{"formula": "LaNdCuO₄", "sg": "I4mm", "case": "-0.8% strain applied along the [110] axis", "xc": "MACE-MPA-0 (machine-learned potential)", "volume [Å³ per atom]": 14.2}
{"formula": "monoclinic zirconium molybdate", "sg": "C2/c", "xc": "PET-OMat-S (machine-learned potential)", "volume [Å³ per atom]": 13.5, "lab value": "volume 13.00 Å³/atom (diffraction)"}
{"formula": "demicheleite-(Br) (BiSBr)", "sg": "Pnma", "case": "-1.2% uniaxial strain along [001]", "xc": "PET-OMAD-S+D3(BJ) (machine-learned potential)", "energy relative to the unstrained cell [meV/atom]": 0.382, "uniaxial stress, positive in tension [GPa]": -0.413}
{"formula": "Pt₂CoNiSi₄", "sg": "Pm", "xc": "PBEsol", "volume [Å³ per atom]": 13.2}
{"formula": "GeSb₂Se₄", "case": "2D form", "xc": "PBE0@PBE", "remark": "doubtful", "electron affinity [eV]": 5.21}
{"formula": "SnCuO₂", "sg": "P4/nmm", "xc": "PBEsol+D3(BJ)", "density of states within about 0.2 eV of the Fermi level [states/eV per atom]": 0.396}
{"formula": "PbGeTi₂O₆", "sg": "P4/mmm", "xc": "PBEsol", "lattice constant a [Å]": 3.882, "lattice constant c [Å]": 7.755, "density [g/cm³]": 6.699, "mean distance to the nearest neighbour [Å]": 2.088, "shortest distance from Pb to its first shell of neighbours [Å]": 2.745, "longest distance from Pb to its first shell of neighbours [Å]": 2.792}
{"formula": "ZrTi₃O₈", "sg": "C222", "xc": "LDA", "remark": "doubtful", "hole mass (harmonic mean over directions) [m_e]": 2.367}
{"formula": "cobalt digermanide (CoGe₂)", "sg": "Cmce", "xc": "LDA", "remark": "doubtful: it includes the strain energy of another functional's geometry", "formation energy [eV per atom]": -0.27}
{"formula": "Sr₆VMn₃O₁₄", "sg": "Amm2", "xc": "r²SCAN", "net magnetic moment [μB per atom]": 0.13}
{"formula": "sodium lanthanum titanate (NaLaTi₂O₆)", "sg": "Pmm2", "xc": "LDA", "remark": "without LO-TO splitting", "highest zone-center phonon frequency [cm⁻¹]": 800}
{"formula": "face-centered cubic platinum", "xc": "SCAN", "density of states within about 0.2 eV of the Fermi level [states/eV per atom]": 1.640, "mean Fermi velocity [10⁵ m/s]": 4.693, "Drude plasma energy (mean over directions) [eV]": 9.290, "resistivity times mean free path, ρλ (mean over directions) [10⁻¹⁶ Ω m²]": 3.454, "lab value": "plasma energy 5.15 eV (Drude fit by eye to infrared optical constants)"}
{"formula": "Mg₂Zn₃Se₂Te₃", "sg": "R3m", "xc": "PBE", "lowest optical phonon at the zone centre (negative if imaginary) [cm⁻¹]": 30.30}
{"formula": "h-boron nitride", "case": "under biaxial strain of -1.5% in the (0001) plane", "xc": "GFN1-xTB (tight binding)", "mean electron effective mass [electron masses]": 0.71}
{"formula": "ScCu₂GaO₄", "sg": "P3̄m1", "xc": "mBJ", "mean electron effective mass [electron masses]": 0.58}
{"formula": "RuRhAg₂", "sg": "P4/mmm", "xc": "PET-OMat-S (machine-learned potential)", "volume [Å³ per atom]": 16.3}